Measurements on YTaO4 (C2/c) find a linear thermal expansion coefficient of 10 10⁻⁶/K (polycrystal, 298 to 1673 K, push-rod dilatometry). DFT (r2SCAN) predicts that M-yttrium orthotantalate [C2/c] has a mean linear thermal expansion (100 K) of 3.8 ppm/K, a mean linear thermal expansion (200 K) of 6.6 ppm/K, a mean linear thermal expansion (300 K) of 7.9 ppm/K, a mean linear thermal expansion (400 K) of 8.6 ppm/K, a mean linear thermal expansion (500 K) of 8.9 ppm/K and a mean linear thermal expansion (700 K) of 9.3 ppm/K.

In the lab, Mg3(PO4)2 (P21/c) shows a linear thermal expansion coefficient of 7.97 10⁻⁶/K (farringtonite, Mg3(PO4)2-I, 293 K, high-temperature powder XRD). DFT (r2SCAN) gives farringtonite (tribasic magnesium phosphate) a mean linear thermal expansion (100 K) of 2.4 ppm/K, a mean linear thermal expansion (200 K) of 5.9 ppm/K, a mean linear thermal expansion (300 K) of 7.7 ppm/K, a mean linear thermal expansion (400 K) of 8.7 ppm/K, a mean linear thermal expansion (500 K) of 9.3 ppm/K and a mean linear thermal expansion (700 K) of 9.9 ppm/K.

In experiments on Al2O3 (R-3c), the linear thermal expansion coefficient is 8.5 10⁻⁶/K (cutting-tool ceramic). DFT (r2SCAN) gives alpha-Al2O3 [R-3c] a mean linear thermal expansion (100 K) of 0.9 ppm/K, a mean linear thermal expansion (200 K) of 3.6 ppm/K, a mean linear thermal expansion (300 K) of 5.6 ppm/K, a mean linear thermal expansion (400 K) of 6.8 ppm/K, a mean linear thermal expansion (500 K) of 7.4 ppm/K and a mean linear thermal expansion (700 K) of 8.1 ppm/K.

r2SCAN+rVV10 predicts that ordered Cd₀.₇₅Zn₀.₂₅Te [P4̄3m] has a mean linear thermal expansion (1000 K) of 6.3 ppm/K and a mean linear thermal expansion (1300 K) of 6.4 ppm/K.

DFT (r2SCAN) predicts that calcium tin oxide (CaSnO₃) [Pnma] has a mean linear thermal expansion (1000 K) of 10.0 ppm/K and a mean linear thermal expansion (1300 K) of 10.1 ppm/K.

DFT (r2SCAN) gives ordered Mg₀.₇₅Zn₀.₂₅O [Cm] a mean linear thermal expansion (100 K) of -0.1 ppm/K, a mean linear thermal expansion (200 K) of 2.7 ppm/K, a mean linear thermal expansion (300 K) of 4.7 ppm/K, a mean linear thermal expansion (400 K) of 5.8 ppm/K, a mean linear thermal expansion (500 K) of 6.5 ppm/K and a mean linear thermal expansion (700 K) of 7.1 ppm/K.

r2SCAN+rVV10 gives 2H-WS2 [P63/mmc] a mean linear thermal expansion (1000 K) of 7.7 ppm/K and a mean linear thermal expansion (1300 K) of 7.7 ppm/K.

DFT (r2SCAN) predicts that AlCo₂Si₂ [P3̄m1] has a mean linear thermal expansion (100 K) of 3.7 ppm/K, a mean linear thermal expansion (200 K) of 7.8 ppm/K, a mean linear thermal expansion (300 K) of 9.3 ppm/K, a mean linear thermal expansion (400 K) of 10.0 ppm/K, a mean linear thermal expansion (500 K) of 10.3 ppm/K and a mean linear thermal expansion (700 K) of 10.7 ppm/K.

DFT (r2SCAN) predicts that ordered Ge₀.₇₅Si₀.₂₅ [P4̄m2] has a mean linear thermal expansion (100 K) of 1.8 ppm/K, a mean linear thermal expansion (200 K) of 4.4 ppm/K, a mean linear thermal expansion (300 K) of 5.4 ppm/K, a mean linear thermal expansion (400 K) of 5.8 ppm/K, a mean linear thermal expansion (500 K) of 6.0 ppm/K and a mean linear thermal expansion (700 K) of 6.2 ppm/K.

r2SCAN+U predicts that orthorhombic chromium orthovanadate [Cmcm] has a mean linear thermal expansion (100 K) of 0.9 ppm/K, a mean linear thermal expansion (200 K) of 3.1 ppm/K, a mean linear thermal expansion (300 K) of 4.5 ppm/K, a mean linear thermal expansion (400 K) of 5.3 ppm/K, a mean linear thermal expansion (500 K) of 5.7 ppm/K and a mean linear thermal expansion (700 K) of 6.2 ppm/K.

When Mg2Ge (Fm-3m) is measured, the linear thermal expansion coefficient is 15 10⁻⁶/K (300 K, quoted from Chung et al.). DFT (r2SCAN) predicts that cubic dimagnesium germanide has a mean linear thermal expansion (100 K) of 8.4 ppm/K, a mean linear thermal expansion (200 K) of 13.4 ppm/K, a mean linear thermal expansion (300 K) of 14.9 ppm/K, a mean linear thermal expansion (400 K) of 15.4 ppm/K, a mean linear thermal expansion (500 K) of 15.7 ppm/K and a mean linear thermal expansion (700 K) of 15.9 ppm/K.

DFT (r2SCAN) gives Ti3GaC2 [P63/mmc] a mean linear thermal expansion (100 K) of 3.1 ppm/K, a mean linear thermal expansion (200 K) of 5.7 ppm/K, a mean linear thermal expansion (300 K) of 7.0 ppm/K, a mean linear thermal expansion (400 K) of 7.7 ppm/K, a mean linear thermal expansion (500 K) of 8.1 ppm/K and a mean linear thermal expansion (700 K) of 8.5 ppm/K.

r2SCAN+rVV10 gives Bi₂OS₂ [P4/nmm] a mean linear thermal expansion (100 K) of 11.1 ppm/K, a mean linear thermal expansion (200 K) of 14.1 ppm/K, a mean linear thermal expansion (300 K) of 15.0 ppm/K, a mean linear thermal expansion (400 K) of 15.4 ppm/K, a mean linear thermal expansion (500 K) of 15.6 ppm/K and a mean linear thermal expansion (700 K) of 15.7 ppm/K.

DFT (r2SCAN) predicts that ordered Hf₀.₅Zr₀.₅O₂ [Cmmm] has a mean linear thermal expansion (200 K) of 2.1 ppm/K, a mean linear thermal expansion (300 K) of 3.2 ppm/K, a mean linear thermal expansion (400 K) of 3.8 ppm/K, a mean linear thermal expansion (500 K) of 4.1 ppm/K, a mean linear thermal expansion (700 K) of 4.5 ppm/K and a mean linear thermal expansion (1000 K) of 4.7 ppm/K.

DFT (r2SCAN) gives cobalt digermanide (CoGe₂) [Cmce] a mean linear thermal expansion (1000 K) of 13.9 ppm/K.

DFT (r2SCAN) gives ZrTi7N8 [Fm-3m] a mean linear thermal expansion (100 K) of 3.1 ppm/K, a mean linear thermal expansion (200 K) of 6.3 ppm/K, a mean linear thermal expansion (300 K) of 8.0 ppm/K, a mean linear thermal expansion (400 K) of 8.8 ppm/K, a mean linear thermal expansion (500 K) of 9.3 ppm/K and a mean linear thermal expansion (700 K) of 9.8 ppm/K.

r2SCAN+rVV10 gives ordered InSb₀.₇₅As₀.₂₅ [P4̄3m] a mean linear thermal expansion (100 K) of 2.8 ppm/K, a mean linear thermal expansion (200 K) of 4.8 ppm/K, a mean linear thermal expansion (300 K) of 5.3 ppm/K, a mean linear thermal expansion (400 K) of 5.5 ppm/K, a mean linear thermal expansion (500 K) of 5.6 ppm/K and a mean linear thermal expansion (700 K) of 5.6 ppm/K.

r2SCAN+rVV10 gives ordered GeTe₀.₂₅Se₀.₇₅ [R3m] a mean linear thermal expansion (200 K) of 11.4 ppm/K, a mean linear thermal expansion (300 K) of 11.5 ppm/K, a mean linear thermal expansion (400 K) of 11.6 ppm/K, a mean linear thermal expansion (500 K) of 11.6 ppm/K, a mean linear thermal expansion (700 K) of 11.6 ppm/K and a mean linear thermal expansion (1000 K) of 11.6 ppm/K.

In experiments on MoSe2 (P63/mmc), the linear thermal expansion coefficient is 7.2 10⁻⁶/K (in the basal plane, 293 to 1073 K, X-ray diffraction). r2SCAN+rVV10 gives 2H-molybdenum(IV) selenide a mean linear thermal expansion (100 K) of 4.9 ppm/K, a mean linear thermal expansion (200 K) of 6.6 ppm/K, a mean linear thermal expansion (300 K) of 7.1 ppm/K, a mean linear thermal expansion (400 K) of 7.3 ppm/K, a mean linear thermal expansion (500 K) of 7.4 ppm/K and a mean linear thermal expansion (700 K) of 7.5 ppm/K.

DFT (r2SCAN) gives cubic Laves phase Ir₂La a mean linear thermal expansion (1000 K) of 9.0 ppm/K and a mean linear thermal expansion (1300 K) of 9.1 ppm/K.

DFT (r2SCAN) gives Lu₄Ba₃O₉ [R3] a mean linear thermal expansion (1000 K) of 10.4 ppm/K and a mean linear thermal expansion (1300 K) of 10.5 ppm/K.

DFT (r2SCAN) predicts that PtMgSi [Pnma] has a mean linear thermal expansion (100 K) of 8.7 ppm/K, a mean linear thermal expansion (200 K) of 12.4 ppm/K, a mean linear thermal expansion (300 K) of 13.7 ppm/K, a mean linear thermal expansion (400 K) of 14.2 ppm/K, a mean linear thermal expansion (500 K) of 14.5 ppm/K and a mean linear thermal expansion (700 K) of 14.7 ppm/K.

r2SCAN+rVV10 predicts that Mo2Se3S [P3m1] has a mean linear thermal expansion (100 K) of 5.2 ppm/K, a mean linear thermal expansion (200 K) of 7.2 ppm/K, a mean linear thermal expansion (300 K) of 7.9 ppm/K, a mean linear thermal expansion (400 K) of 8.1 ppm/K, a mean linear thermal expansion (500 K) of 8.3 ppm/K and a mean linear thermal expansion (700 K) of 8.4 ppm/K.

DFT (r2SCAN) gives rock-salt yttrium mononitride [Fm3̄m] a mean linear thermal expansion (1000 K) of 9.7 ppm/K and a mean linear thermal expansion (1300 K) of 9.8 ppm/K.